Computed values

[MS-PBEl] VTa4HfC6 (P-3m1, #164): volume = 10.9 Å³/atom
[PET-MAD-S 1.6 (machine-learned potential)] Y3Zr3Sb5As (Cm, #8): volume = 26.2 Å³/atom
[rVV10] Hf3S2Se3Te (P3m1, #156): volume = 25.6 Å³/atom
[PBEsol] BaSeBr (Immm): volume = 35.2 Å³/atom
[PBEsol] RuPSe (P2_1/c, #14), +2.25% isotropic strain within the (001) plane: volume = 16.6 Å³/atom
[r2SCAN] α-Ga2O3 (R-3c), +3% uniaxial strain along [1-100]: volume = 9.8 Å³/atom [expt.: unstrained Ga2O3 (C2/m): volume 10.44 Å³/atom (273 K, diffraction)]
[N12] Co2Fe3 (C2/m, #12), +2.4% isotropic strain within the (001) plane: volume = 11.3 Å³/atom
[MS0] Mg3Hg3S4Te2 (P3m1, #156): volume = 27.7 Å³/atom
[HSE06] KBr2Cl (R-3m): volume = 46.8 Å³/atom
[PET-OMAD-S (machine-learned potential)] Zr3Pd4Bi3As (I222, #23): volume = 22.8 Å³/atom
[r2SCAN] SrRuZnH6 (R3m, #160): volume = 10.8 Å³/atom
[r2SCAN] YScZr (P3m1, #156): volume = 26.6 Å³/atom
[SOGGA] SrAc2S2H4 (I4/mmm, #139): volume = 18.2 Å³/atom
[HSE06] TiCo3Zn2 (P4/mmm, #123): volume = 11.9 Å³/atom
[PBEsol] Sr2AlNbO6 (I4/m, #87): volume = 11.7 Å³/atom
[r2SCAN] fluorite-type FeSi2: volume = 12.7 Å³/atom [expt.: FeSi2 (P4/mmm): volume 12.47 Å³/atom (diffraction)]
[PBEsol] In5NAs3Sb (R3m), at 1 GPa: volume = 26.2 Å³/atom
[SevenNet-l3i5 (machine-learned potential)] MgHfIrRh (F-43m): volume = 16.3 Å³/atom
[SevenNet-l3i5 (machine-learned potential)] Ta4NiCo (I422, #97), uniaxial strain ε = +1.5% along [001]: volume = 15.7 Å³/atom
[r2SCAN] ScAlO3 (P2_1/m, #11), -1.5% isotropic strain within the (100) plane: volume = 11.7 Å³/atom [expt.: unstrained ScAlO3 (Pnma): volume 9.30 Å³/atom (293 K, diffraction)]
[PBEsol] PbCd3Se4 (I-42m, #121): volume = 30.6 Å³/atom
[HISS] SrYZn4 (Immm): volume = 22.7 Å³/atom
[r2SCAN] BeIn2SnAs2P2 (C2, #5), under 2 GPa pressure: volume = 23.3 Å³/atom
[PBEsol] Ti6SeO5 (P-62m, #189): volume = 10.6 Å³/atom